crystal; symmetry; system; measured; method; result
TaSn3S4Se4; P2/m; Br substituting for Se (next to 3 Sn), 1 in 8; -; r²SCAN+D3(BJ); "length of lattice vector a 6.584 Å; unit-cell parameter b 3.692 Å; unit-cell parameter c 12.07 Å; average distance from the dopant site to its 3 nearest neighbors 2.867 Å; per-atom volume change ΔV/V0 0.949 %"
Ca3LaPt8; Cm; Y-for-Ca substitution (YCa) (next to 4 Ca and 12 Pt), 1/9 substitution; -; DFT-r2SCAN; "length of lattice vector a 9.420 Å; unit-cell parameter b 5.441 Å; unit-cell parameter c 9.431 Å; average distance from the dopant site to its 16 nearest neighbors 3.205 Å; per-atom volume change ΔV/V0 -0.060 %"
La4N2O; -; (11-20) film, about 9 Å thick (on the ordered crystal's own axes); -; DFT-PBEsol; "length of lattice vector a 6.275 Å; unit-cell parameter b 12.79 Å; mean nearest-neighbor separation 2.371 Å; thickness t measured between outermost atomic centres 7.478 Å"
indium tantalate; C2; -; -; DFT-r2SCAN; "length of lattice vector a 9.664 Å; unit-cell parameter b 11.58 Å; unit-cell parameter c 7.096 Å; volumetric mass density 8.180 g/cm^3; mean nearest-neighbor separation 1.965 Å; conventional unit cell angle β 132.6 deg"
F2NaO2V; P21; Ta-for-vanadium substitution (Ta_V), 1/4 substitution; -; DFT-HSE06; "length of lattice vector a 6.520 Å; unit-cell parameter b 3.581 Å; unit-cell parameter c 7.266 Å; average distance from the dopant site to its 5 nearest neighbors 1.923 Å; per-atom volume change ΔV/V0 3.026 %"
Ga3Rh2Ru; P-3m1; -; -; DFT-r2SCAN; "length of lattice vector a 4.237 Å; unit-cell parameter c 10.39 Å"
Li2MnS4Sc; P2/m; -; -; DFT-r2SCAN; "length of lattice vector a 6.211 Å; unit-cell parameter b 3.640 Å; unit-cell parameter c 6.381 Å"
AsIrTe; P213; -; -; DFT-r2SCAN; length of lattice vector a 6.204 Å
CIn2La6; Fm-3m; Cd-for-In substitution (CdIn), 1/8 substitution; -; DFT-r2SCAN; "length of lattice vector a 10.34 Å; average distance from the dopant site to its 12 nearest neighbors 3.674 Å; per-atom volume change ΔV/V0 -0.037 %"
Ag2HgS3SeSn; Cm; O-for-S substitution (OS) (site 1 of 2), 1/12 substitution; -; DFT-r2SCAN; "length of lattice vector a 8.171 Å; unit-cell parameter b 8.106 Å; unit-cell parameter c 7.245 Å; average distance from the dopant site to its 4 nearest neighbors 2.275 Å; per-atom volume change ΔV/V0 -2.695 %"
MgCd2ZnSe4; P3m1; P substituting for Se (next to 3 Mg and 1 Zn), 1 in 16; -; DFT-r2SCAN; "length of lattice vector a 4.199 Å; unit-cell parameter c 13.92 Å; average distance from the dopant site to its 4 nearest neighbors 2.473 Å; per-atom volume change ΔV/V0 -0.339 %"
TiNiSi-type GeMnNi; -; -; a = 6.041, b = 3.717, c = 7.078 Å (100 K, synchrotron powder XRD, on the paper's own axes); DFT-r2SCAN; "length of lattice vector a 6.112 Å; unit-cell parameter b 3.662 Å; unit-cell parameter c 7.053 Å"
Ag2Bi2O2SSe; P4mm; Sb substituting for Bi (site 2 of 2), 1 in 8; -; r²SCAN+D3(BJ); "length of lattice vector a 3.936 Å; unit-cell parameter c 9.299 Å; average distance from the dopant site to its 4 nearest neighbors 2.165 Å; per-atom volume change ΔV/V0 -0.549 %"
Nb4Pt5Sn5; P1; Ni-for-Pt substitution (NiPt) (7-fold site), 1/10 substitution; -; DFT-r2SCAN; "length of lattice vector a 6.219 Å; unit-cell parameter b 7.577 Å; unit-cell parameter c 7.609 Å; average distance from the dopant site to its 7 nearest neighbors 2.573 Å; per-atom volume change ΔV/V0 -1.355 %"
delafossite CuGaO2; R-3m; Te substituting for Cu, 14.3% Te; -; DFT-r2SCAN; "length of lattice vector a 2.973 Å; unit-cell parameter c 17.64 Å; average distance from the dopant site to its 2 nearest neighbors 2.114 Å; per-atom volume change ΔV/V0 2.526 %"
chalcopyrite zinc silicon phosphide; -; Pb-for-Si substitution (PbSi), dopant: Pb, 25%; -; DFT-HSE06; "length of lattice vector a 5.481 Å; unit-cell parameter c 10.75 Å; average distance from the dopant site to its 4 nearest neighbors 2.540 Å; per-atom volume change ΔV/V0 6.023 %"
L12 TiIr3; Pm-3m; W substituting for Ir, 16.7% W; -; DFT-PBEsol; "length of lattice vector a 3.859 Å; average distance from the dopant site to its 12 nearest neighbors 2.729 Å; per-atom volume change ΔV/V0 2.009 %"
Au7Pd3; C2/m; Pt-for-Au substitution (PtAu) (site 3 of 4), dopant: Pt, 7.14%; -; DFT-r2SCAN; "length of lattice vector a 14.46 Å; unit-cell parameter b 4.091 Å; unit-cell parameter c 5.699 Å; average distance from the dopant site to its 12 nearest neighbors 2.845 Å; per-atom volume change ΔV/V0 -0.652 %"
GaInPSb; Cm; Al-for-In substitution (AlIn) (next to 1 P and 3 Sb), 1/9 substitution; -; DFT-r2SCAN; "length of lattice vector a 14.01 Å; unit-cell parameter b 4.236 Å; unit-cell parameter c 12.02 Å; average distance from the dopant site to its 4 nearest neighbors 2.568 Å; per-atom volume change ΔV/V0 -1.106 %"
LaRh9Sc2; C2/m; -; -; DFT-PBEsol; "length of lattice vector a 8.927 Å; unit-cell parameter b 5.163 Å; unit-cell parameter c 9.035 Å; volumetric mass density 9.775 g/cm^3; mean nearest-neighbor separation 2.665 Å; conventional unit cell angle β 109.6 deg"
AgBa2In7; C222; -; -; DFT-r2SCAN; "length of lattice vector a 6.955 Å; unit-cell parameter b 6.978 Å; unit-cell parameter c 12.08 Å"
CaNi4O8; R-3m; Sn-for-Ni substitution (SnNi) (site 1 of 2), 1/8 substitution; -; DFT-PBEsol; "length of lattice vector a 5.781 Å; unit-cell parameter c 16.50 Å; average distance from the dopant site to its 6 nearest neighbors 2.047 Å; per-atom volume change ΔV/V0 3.888 %"
CdPb3Se6Sn2; P1; -; -; DFT-r2SCAN; "length of lattice vector a 4.277 Å; unit-cell parameter b 7.463 Å; unit-cell parameter c 11.35 Å"
CuGd2RbS4; Cmcm; P-for-S substitution (PS) (next to 2 Cu), 1/16 substitution; -; DFT-PBEsol; "length of lattice vector a 3.957 Å; unit-cell parameter b 13.70 Å; unit-cell parameter c 13.65 Å; average distance from the dopant site to its 2 nearest neighbors 2.270 Å; per-atom volume change ΔV/V0 0.455 %"